Calculated properties

compound & symmetry & system & method & result & lab value \\
\hline
rhombohedral Al$_{4}$C$_{3}$ & - & - & derived from r2SCAN and from AFQMC on cohesion (with the RPA's size correction) & AFQMC cohesive energy density 0.480 eV/Å³ & - \\
Ba2MgUO6 & Fm-3m & - & r2SCAN+U & formation energy -3.3 eV/atom & formation enthalpy -3.3641 eV/atom (perovskite type, 298.15 K, solution calorimetry) \\
ThPtAl & P$\bar{6}$2m & - & r2SCAN & mean atomic volume 21 Å³/atom & - \\
Gd$_{2}$Bi & I4/mmm & - & r2SCAN & maximum local magnetic moment 7.69 μ_B; μ$_{0M}$ 2.04 T; magnitude of the spin polarization at the Fermi level 23 %; energy by which FM order is favored over the best competing order 68 meV per magnetic atom & - \\
B1 MgSe & - & - & r2SCAN & formation energy -1.5 eV/atom & formation enthalpy -272 kJ/mol, or -1.41 eV/atom (NaCl type (B1), 298 K) \\
K$_{2}$LaTa$_{2}$O$_{7}$ & I4/mmm & - & r2SCAN & formation energy -3.0 eV/atom & - \\
kotulskite (PdTe) & P63/mmc & - & PBE & theoretical density 8.80 g/cm3; energy relative to competing phases -17 meV/atom; cohesive energy per atom 3.41 eV/atom; DOS at E$_{F}$ 0.54 per eV per atom & density 9.18 g/cm³ (kotulskite, nickeline type), cohesive energy 626 kJ/mol (heats of formation) \\
NiSeS & P2$_{1}$3 & - & a Pourbaix diagram (r2SCAN, with tabulated energies of ions and oxides) & mole fraction of constituent elements other than O and H leached or evolved as gas at 0 V, pH 0 100 %; Pilling–Bedworth ratio for the O-containing solids formed at pH 0 and 0 V 0.0; aqueous decomposition free energy ΔG$_{pbx}$ at 0 V and pH 0 0.31 eV/atom & - \\
LaYB4C4 & P4/m & - & r2SCAN & formation energy -0.5 eV/atom & - \\
LiOH & P4/nmm & compare: structure & LDA against the same structure & ΔE (LDA) relative to the lower-lying structure reported for this attempt 20 meV/atom & - \\
KNaV$_{2}$N$_{4}$ & P4/nmm & - & r2SCAN+rVV10 & formation energy -0.9 eV/atom & - \\
OsSbSe & P2$_{1}$3 & - & PBE & magnetization M 0.0 μB/atom & - \\
AgGaGeSe$_{4}$ & I$\bar{4}$ & - & r2SCAN+rVV10 & magnetization M 0.0 μB/atom & - \\
HgGeTeO$_{6}$ & P312 & - & r2SCAN & magnetization M 0.0 μB/atom & - \\
MnIrSi & Pnma & - & r2SCAN & theoretical E$_{gap}$ 0.0 eV & - \\
LaPtSi & Imm2 & - & r2SCAN & theoretical density 9.58 g/cm3; cohesive energy per atom 5.93 eV/atom; DOS at E$_{F}$ 0.415 per eV per atom & - \\
Co$_{3}$Ni$_{2}$Rh & P$\bar{6}$2m & - & r2SCAN+rVV10 & formation energy 0.0 eV/atom & - \\
CsSnI$_{3}$ & P6$_{3}$/mmc & - & HSE06 & theoretical E$_{g}$ (direct) 1.98 eV & - \\
PbFCl-type BiOBr & - & - & r2SCAN & mean atomic volume 22 Å³/atom & volume 20.64 Å³/atom (diffraction) \\
MoMn$_{3}$B$_{4}$ & Pmn2$_{1}$ & - & r2SCAN & theoretical density 6.94 g/cm3; energy relative to competing phases 56 meV/atom; cohesive energy per atom 5.44 eV/atom; DOS at E$_{F}$ 0.24 per eV per atom & - \\
gamma-MnO$_{2}$ & C2/m & - & r2SCAN & theoretical E$_{gap}$ 0.8 eV & MnO2 (phase not stated): band gap 0.25 eV \\
Sc3Cu4Si4 & Immm & - & r2SCAN & theoretical density 5.08 g/cm3; energy relative to competing phases -33 meV/atom; cohesive energy per atom 4.86 eV/atom; DOS at E$_{F}$ 0.20 per eV per atom & - \\
Rb$_{2}$Ra$_{2}$V$_{3}$F$_{12}$ & P$\bar{3}$m1 & - & r2SCAN+rVV10 & theoretical density 5.83 g/cm3; energy relative to competing phases 24 meV/atom; cohesive energy per atom 5.02 eV/atom & - \\
Cs2LiLaBi2 & Ibam & - & r2SCAN & theoretical density 5.12 g/cm3; energy relative to competing phases 45 meV/atom; cohesive energy per atom 2.68 eV/atom & - \\